DFT results

[rVV10] Fe₃Si [Fm3̄m]: Fe spin moment = 2.46 Bohr magnetons [measured: ordered moment 2.15 μB (Cu2MnAl type, for Fe, Fe II site)]
[rVV10] orthorhombic NdFeO₃ (remark: 4f moments left out): Fe spin moment = 3.52 Bohr magnetons [measured: ordered moment 4.6 μB (orthorhombic perovskite, for Fe, neutron diffraction)]
[r²SCAN] L21 Fe₂VSn: Fe spin moment = 2.21 Bohr magnetons, V spin moment = 0.00 Bohr magnetons
[r2SCAN+rVV10] Pb₄FeSb₆S₁₄ [P2₁/c]: Fe spin moment = 3.35 Bohr magnetons
[r2SCANh] FeOCl [Pmmn]: Fe spin moment = 3.88 Bohr magnetons
[PBE+U] Fe₄O₅ [Cmcm]: Fe spin moment = 3.87 Bohr magnetons, O spin moment = 0.06 Bohr magnetons
[PBE+U] CaFeSi2O6 [C2/c]: Fe spin moment = 3.46 Bohr magnetons
[OFR2] ferroselite (FeSe₂): Fe spin moment = 0.00 Bohr magnetons
[BLYP] L12 FeNi₃: Fe spin moment = 2.92 Bohr magnetons, Ni spin moment = 0.67 Bohr magnetons [measured: ordered moment 2.75 μB (for Fe, neutron diffraction), ordered moment 0.62 μB (Cu3Au type (L1_2), for Ni, 298 K, neutron diffraction and magnetization)]
[r2SCAN+rVV10] PrFe₄P₁₂ [Im3̄] (remark: 4f moments left out): Fe spin moment = 0.00 Bohr magnetons
[r²SCAN] FeSi₂ [Cmce]: Fe spin moment = 0.00 Bohr magnetons
[PBE0] γ′-Fe₄N [Pm3̄m]: Fe spin moment = 3.25 Bohr magnetons [measured: ordered moment 2 μB (for Fe, face-centre site next to N, approximate)]